When Ag2CO3 (C2/m) is calculated with PET-OMat-S (machine-learned potential) (remark: doubtful: it relaxed to a cell whose proportions differ from the given one's by over 8%), the volume per atom is 14 Å3/atom. When Ag2CO3 (P21/m) is measured, the volume is 12.57 Å³/atom (diffraction).
When tetragonal Pt2GeSi (No. 123) is calculated with MACE-MPA-0 (machine-learned potential), the volume per atom is 16 Å3/atom.
We ran DFT (PBE) on monoclinic Ta6O13 (No. 12) (biaxially strained by +2.4% in the (001) plane) and found that its DOS within ~0.4 eV of EF is 0.308 states/eV per atom and its average of the two in-plane principal stresses (tension taken as positive) is 8.338 GPa.
We ran PET-OMat-S+D3(BJ) (machine-learned potential) on monoclinic SnGeO3 (No. 12) (biaxially strained by -0.75% in the (001) plane) and found that its volume per atom is 13 Å3/atom.
When rhombohedral Fe3Li2AsO8 (No. 166) is calculated with PBE+U, the volume per atom is 11 Å3/atom.
When hexagonal FeBaO3 (No. 194) is calculated with DFT (PBEsol), the density is 6.120 g/cc, the average nearest-neighbour interatomic distance is 2.068 angstrom, the cell length a is 5.640 angstrom, the lattice constant c is 4.751 angstrom and the average nearest-neighbor distance at the 6-coordinate Fe site is 1.878 angstrom. In experiments on FeBaO3 (perovskite type), the density is 6.303 g/cm³ (X-ray cell volume).
We ran PBE+U on monoclinic MnCaSi3O8 (No. 7) and found that its ΔEf is -3.1 eV atom⁻¹.
We ran DFT (PBE) on monoclinic AgLi2Cl3 (No. 12) and found that its first-shell ⟨d⟩ at the Cl site is 2.579 angstrom.
When orthorhombic AlB5As6 (No. 38) is calculated with revTPSS (remark: doubtful: it includes the strain energy of another functional's geometry), the ΔEf is 0.5 eV atom⁻¹.
When hexagonal ZnMg2O3 (No. 187) (under uniaxial strain of +2.4% in the [1-100] direction, other dimensions fixed) is calculated with HSE06@PBE, the calculated Eg^dir is 3.920 eV.
When tetragonal AlCuNiIr (No. 99) is calculated with MACE-MPA-0 (machine-learned potential) (remark: doubtful: it relaxed to a cell whose proportions differ from the given one's by over 8%), the volume per atom is 13 Å3/atom.
We ran DFT (r2SCAN) on a two-dimensional crystal of Sn3S2Se4 (remark: doubtful) and found that its ionization potential is 6.5 eV.
When tetragonal Zn2CdO3 (No. 119) (+1.5% (001) biaxial strain, out-of-plane dimension fixed) is calculated with DFT (PBEsol) (remark: without LO-TO splitting), the highest phonon wavenumber at q = 0 (without LO–TO splitting) is 488 cm^-1.
We ran DFT (PBEsol) on trigonal AlGaNSb (No. 156) and found that its ΔEf is -0.2 eV atom⁻¹.
When tetragonal CoFe6Mn (No. 123) is calculated with TPSS, the DOS within ~0.2 eV of EF is 0.671 states/eV per atom, the degree of spin polarisation around EF is 17.16 % and the highest spin magnetic moment among all atomic sites is 2.390 Bohr magnetons.
We ran PBE+D3(BJ) on tetragonal NbF5 (No. 87) and found that its Voigt–Reuss–Hill shear modulus is 14.96 GPa, its Young's modulus E in the Hill approximation is 36.03 GPa, its second-order elastic constant C11 is 12.86 GPa, its second-order elastic constant C12 is 6.08 GPa and its second-order elastic constant C13 is 3.76 GPa.